{"formula": "Fe3NiSb3As5", "sg": "Pm", "xc": "PET-OMat-S (machine-learned potential)", "formation energy from the elements [eV/atom]": -0.13}
{"formula": "CoMgO₂", "sg": "No. 166", "xc": "r2SCAN", "remark": "doubtful: it includes the strain energy of another functional's geometry", "formation energy from the elements [eV/atom]": -2.02}
{"formula": "ordered Si₀.₂₅Sn₀.₅Ge₀.₂₅O₂", "sg": "No. 35", "xc": "LDA", "formation energy from the elements [eV/atom]": -2.23}
{"formula": "lithium indium ditelluride", "sg": "No. 160", "xc": "PBEsol", "formation energy from the elements [eV/atom]": -0.51}
{"formula": "HgNaP", "sg": "No. 186", "xc": "PBEsol", "formation energy from the elements [eV/atom]": -0.19}
{"formula": "ordered Al₀.₇₅Ga₀.₂₅P₀.₂₅As₀.₇₅", "sg": "No. 25", "xc": "r2SCAN", "remark": "doubtful: it includes the strain energy of another functional's geometry", "formation energy from the elements [eV/atom]": -0.60}
{"formula": "Ru₃OsP₈", "sg": "No. 12", "xc": "PET-OMat-S (machine-learned potential)", "formation energy from the elements [eV/atom]": -0.60}
{"formula": "alpha-aluminium oxide", "sg": "No. 167", "measured": "formation enthalpy -1675.7 kJ/mol (α)", "xc": "LDA", "formation energy from the elements [eV/atom]": -3.39}
{"formula": "Fe₂PI", "sg": "No. 187", "xc": "revPBE", "formation energy from the elements [eV/atom]": 0.17}
{"formula": "V2Pt3SSe9", "sg": "P3m1", "xc": "PBE+D3(BJ)", "formation energy from the elements [eV/atom]": -0.46}
{"formula": "Ni₂CoIrSi₄", "sg": "No. 6", "xc": "SevenNet-0 (machine-learned potential)", "formation energy from the elements [eV/atom]": -0.58}
{"formula": "BiCaO₃", "sg": "No. 14", "xc": "PBEsol", "formation energy from the elements [eV/atom]": -1.94}
{"formula": "ordered CoNiGe₀.₅Si₁.₅", "sg": "No. 6", "xc": "vdW-DF", "formation energy from the elements [eV/atom]": -0.28}
{"formula": "lanthanum orthochromite", "sg": "No. 221", "measured": "LaCrO3 (Pnma): formation enthalpy -1536 kJ/mol (298.15 K, from solid-state cell emf measured at 875-1175 K)", "xc": "PBE", "remark": "not the ground state; doubtful: it includes the strain energy of another functional's geometry", "formation energy from the elements [eV/atom]": -2.70}
{"formula": "Ni₄CoSi₁₀", "sg": "No. 71", "xc": "PBE", "formation energy from the elements [eV/atom]": -0.35}
{"formula": "Y3Sc4N7", "sg": "R3m", "xc": "optB88-vdW", "remark": "doubtful: it includes the strain energy of another functional's geometry", "formation energy from the elements [eV/atom]": -2.12}